We ran PET-OMAD-S (machine-learned potential) on Nb2MoWSe10 [P-4m2, tetragonal] and found that its lowest zone-centre optic mode frequency (negative when imaginary) is -31.73 1/cm.
We ran r²SCAN on diyttrium carbide [R-3m, rhombohedral] and found that its elastic constant C13 is 22.69 GPa, its elastic constant C33 is 114.5 GPa, its elastic constant C44 is 13.34 GPa, its polycrystalline Poisson's ratio ν (Hill average) is 0.300, its v_L (polycrystal) is 4.846 km s⁻¹ and its polycrystalline transverse sound velocity is 2.590 km s⁻¹.
When TaCoAg [Cmcm, orthorhombic] (uniaxially strained by -1.6% along [010]) is calculated with PBEsol, the V/N is 15 Å3/atom.
We ran PBEsol on Nb2VCr [P4/mmm, tetragonal] and found that its density is 8.094 g/cm³, its mean nearest-neighbour (NN) spacing is 2.668 Å, its lattice parameter a is 3.085 Å, its c-axis length is 6.224 Å and its average Cr-site bond length (8 nearest neighbors) is 2.657 Å.
We ran PBEsol on Fe9Mo3Co2 [Amm2] (at 10 GPa) and found that its magnetic moment is 1.4 μB per atom.
We ran PBEsol on Mg6TiS8 [Fm-3m] and found that its E_f is -1.4 eV atom⁻¹.
We ran r²SCAN on Ni4SnSb [P4mm, tetragonal] (strained +3% in shear between [001] and [110]) and found that its mean nearest-neighbour (NN) spacing is 2.517 Å, its shortest center-to-vertex distance in the Ni coordination polyhedron is 2.490 Å and its maximum first-shell bond length around nickel is 2.659 Å.
We ran HISS on Ru2AgCu3 [Amm2, orthorhombic] (uniaxially strained by -1.5% along [001]) and found that its V/N is 13 Å3/atom.
We ran r²SCAN on BaCu2O3 [Cmmm, orthorhombic] and found that its near-Fermi-level density of states (DOS, window half-width ≈ 0.2 eV) is 0.291 states/eV per atom.
We ran r²SCAN on Au2CoGeS4 [Pmn21, orthorhombic] (remark: not the ground state) and found that its largest atomic spin magnetic moment is 2.367 μ_B.
When AgCd2InSe4 [Cm] is calculated with PET-OMAD-S (machine-learned potential), the incompressibility is 49 GPa.
We ran r²SCAN on Ba4Cu4TeSSe4 [P-1, triclinic] and found that its E_f is -1.3 eV atom⁻¹.
We ran r²SCAN+D3(BJ) on C14H14N4O6 [P-1, triclinic] (pressurized to 1.5 GPa) and found that its V/N is 8 Å3/atom. As measured, C14H14N4O6 (P-1) at ambient pressure has a volume of 8.87 Å³/atom (100 K, diffraction).
When Ga4AlAs2Sb3 [Imm2, orthorhombic] (under biaxial strain of +2% in the (100) plane) is calculated with PBEsol, the ΔE vs. the undeformed cell is 7.467 meV atom⁻¹ and the avg. in-plane stress (+ = tension) is 2.337 GPa.
We ran EV93 on Cu2HgSiSe4 [Pmn21, orthorhombic] and found that its median energy of optical excitations is 3.764 eV.
When BeSnPSb [Cc, monoclinic] is calculated with HISS, the V/N is 23 Å3/atom.
When ScAg3As2O8 [C2/m, monoclinic] (under biaxial strain of +2.4% in the (100) plane) is calculated with PBEsol, the average electron effective mass is 0.37 m_e.
We ran GW (G0W0@LDA) on Ba2TlPCl2 [P-6m2, hexagonal] (under uniaxial strain of -2.25% in the [1-100] direction, other dimensions fixed) and found that its theoretical lowest direct band-gap energy E_dir is 1.413 eV.
When ScPtAu2 [P4/mmm, tetragonal] is calculated with PBEsol, the near-Fermi-level density of states (DOS, window half-width ≈ 0.2 eV) is 0.807 states/eV per atom and the ⟨v_F⟩ is 3.116 10⁵ m/s.
We ran BEEF-vdW on V5Ru4Co [P4/mmm, tetragonal] and found that its theoretical band-gap energy is 0.0 eV.
When CeAuOS [Cmme, orthorhombic] is calculated with PBEsol, the magnetic moment is 0.2 μB per atom.
We ran PBEsol+D4+SOC on Sb3Te4 [P63/m, hexagonal] (lattice parameters set to Sb3Se4 values) and found that its near-Fermi-level density of states (DOS, window half-width ≈ 0.4 eV) is 0.487 states/eV per atom.
When Sc2CuInO5 [P3m1, trigonal] is calculated with MACE-MPA-0 (machine-learned potential) (remark: doubtful: it relaxed to a cell whose proportions differ from the given one's by over 8%), the E_f is -2.4 eV atom⁻¹.
We ran PBEsol on KCdCl2Br [P4/mmm] and found that its incompressibility is 33 GPa.
When Li8Ga [I4/mmm, tetragonal] is calculated with PBEsol, the lowest zone-centre optic mode frequency (negative when imaginary) is 139.8 1/cm.
We ran PBEsol on PtAuS2 [P2/m, monoclinic] and found that its E_f is -0.2 eV atom⁻¹.
When CdHgSi2P4 [I-4, tetragonal] is calculated with PET-OMat-S (machine-learned potential), the elastic constant C44 is 54.63 GPa, the polycrystalline Poisson's ratio ν (Hill average) is 0.276, the v_L (polycrystal) is 5.200 km s⁻¹, the polycrystalline transverse sound velocity is 2.893 km s⁻¹ and the elastic-constant Debye temperature T_D is 343.9 K.
We ran TM on Al3Se3S [R-3m, rhombohedral] and found that its near-Fermi-level density of states (DOS, window half-width ≈ 0.4 eV) is 0.251 states/eV per atom.
We ran PBEsol+SOC on Mg2Co2Ge [P4/mbm] (remark: doubtful) and found that its magnetic moment is 0.0 μB per atom.
We ran HSE06 on ZnSnAsP [I212121, orthorhombic] and found that its theoretical band-gap energy is 1.2 eV.
When pyrite-type silica is calculated with HSE06, the E_f is -2.4 eV atom⁻¹. In experiments on SiO2 (α-quartz, P3121), the formation enthalpy is -910.4 kJ/mol (single crystal, 298 K).
We ran HSE06 on Ag2C2N2TeSe [P3m1] and found that its theoretical band-gap energy is 2.2 eV.